Computed values

According to r²SCAN, Pd2Pt5Zn [I4/mmm] has a volume of 14.9 Å³/atom.

At the r2SCAN+rVV10 level, Nd4Te3Zn [Cmmm] shows a volume of 30.8 Å³/atom.

At the r2SCAN+rVV10 level, Ge2S6Si [Ibam] shows a volume of 23.4 Å³/atom.

Experiment gives Sc2O3 (Ia-3) a volume of 11.89 Å³/atom (296 K, diffraction). At the r²SCAN level, scandium(III) oxide (Sc2O3) [R-3c] (no spin) shows a volume of 11.7 Å³/atom.

When Cu3S4V (P-43m) is measured, the volume is 19.59 Å³/atom (diffraction). According to r²SCAN, sulvanite Cu3S4V [P-43m] has a volume of 19.4 Å³/atom.

At the HSE06 level, silver indium molybdate (AgInMo2O8) [C2] shows a volume of 13.5 Å³/atom.

According to r²SCAN, tetragonal inverse spinel magnesium orthostannate has a volume of 11.5 Å³/atom.

According to r²SCAN, TiIrO4 [Cmmm] has a volume of 10.6 Å³/atom.

According to HSE06, Ta3Nb8SbO28F4 [Cmmm] has a volume of 11.9 Å³/atom.

According to r²SCAN, Fe4Pd [Fmmm] has a volume of 12.7 Å³/atom.

At the r²SCAN level, Mg3ScZn4 [P4/mmm] shows a volume of 17.5 Å³/atom.

According to r²SCAN, CdZnTe2 [C2/m] has a volume of 26.7 Å³/atom.